Calculated properties

1. Lu3O (No. 193): r²SCAN+SOC atomic volume 21.4 Å^3/atom
2. ordered MgS0.5Se0.5 (No. 15): PBEsol atomic volume 18.8 Å^3/atom
3. SrPt2P2 (No. 139): PBEsol atomic volume 17.5 Å^3/atom
4. Cd3Zn2Se3Te2 (No. 8), uniaxial [100] strain of -1.5%: PBEsol atomic volume 27.6 Å^3/atom
5. MgMn4SeTe4 (No. 160): r2SCAN atomic volume 31.3 Å^3/atom
6. anti-ReO3 copper nitride, under biaxial strain of -0.8% in the (110) plane: PBEsol atomic volume 13.2 Å^3/atom [measured: unstrained Cu3N (Pm-3m): volume = 13.87 Å³/atom (diffraction)]
7. Sr4AuZn3 (No. 25), under biaxial strain of -2% in the (001) plane: vdW-DF-C09 atomic volume 28.5 Å^3/atom
8. In2Ga3As2Sb3 (No. 44): PBEsol atomic volume 28.4 Å^3/atom
9. W2Si3 (C2/m): r2SCAN atomic volume 15.4 Å^3/atom
10. fluorite-type palladium dihydride: HSE06 atomic volume 7.2 Å^3/atom
11. Co3Ir2Si5 (No. 123): r2SCAN atomic volume 11.6 Å^3/atom
12. KAcCl4 (No. 74): r2SCAN atomic volume 31.1 Å^3/atom
13. WCo (No. 51): PBEsol atomic volume 12.7 Å^3/atom
14. NiPtBi2O8 (No. 10): PET-OMat-S (machine-learned potential) atomic volume 12.8 Å^3/atom
15. Fe2NiPd (No. 129): PBEsol atomic volume 12.0 Å^3/atom
16. GaSb (gallium antimonide) (No. 205), under biaxial strain of +1.6% in the (111) plane: PBEsol atomic volume 26.5 Å^3/atom
17. ZnSbSe2I (C2/m): HSE06 atomic volume 27.1 Å^3/atom
18. ZnAl2HfN4 (Pm): PBEsol atomic volume 11.8 Å^3/atom
19. SnGe6Si (Amm2): PET-OMAD-S (machine-learned potential) atomic volume 23.8 Å^3/atom
20. C18H10Cl2O2S2 (P-1), at 2 GPa: r²SCAN+D4 atomic volume 9.9 Å^3/atom [measured: C18H10Cl2O2S2 (P-1) at ambient pressure: volume = 11.20 Å³/atom (130 K, diffraction)]
21. Hf2SnS5Se (P3m1): r²SCAN+D3(BJ) atomic volume 22.9 Å^3/atom
22. Cu2CdGeS2Te2 (No. 42), uniaxial [001] strain of -0.75%: PET-MAD-S 1.6+D3(BJ) (machine-learned potential) atomic volume 23.5 Å^3/atom
23. AgAuAl (No. 38): r2SCAN atomic volume 16.3 Å^3/atom
24. Ti2VAu (P42/mmc): PET-OMat-S (machine-learned potential) atomic volume 15.9 Å^3/atom
25. UCoAl4 (No. 189): MACE-MPA-0 (machine-learned potential) atomic volume 16.5 Å^3/atom [measured: volume = 16.61 Å³/atom (293 K, diffraction)]
26. Pt2CoAl3 (No. 123): PBEsol atomic volume 13.3 Å^3/atom
27. TiCo4Ni (No. 216): mBEEF (remark: doubtful) atomic volume 11.7 Å^3/atom
28. CsMg4Bi3 (P4/mmm): LAK atomic volume 35.2 Å^3/atom
29. Mg4SSe2Te (No. 121): PBEsol atomic volume 26.8 Å^3/atom
30. CsCl-type RhIn: MS-B86bl atomic volume 16.5 Å^3/atom [measured: volume = 16.32 Å³/atom (diffraction)]
31. Sc3Fe2Ru6Ni (No. 166): PET-OMat-S (machine-learned potential) atomic volume 15.5 Å^3/atom
32. Ru2IrO6 (No. 164), under biaxial strain of +0.8% in the (0001) plane: r2SCAN atomic volume 9.5 Å^3/atom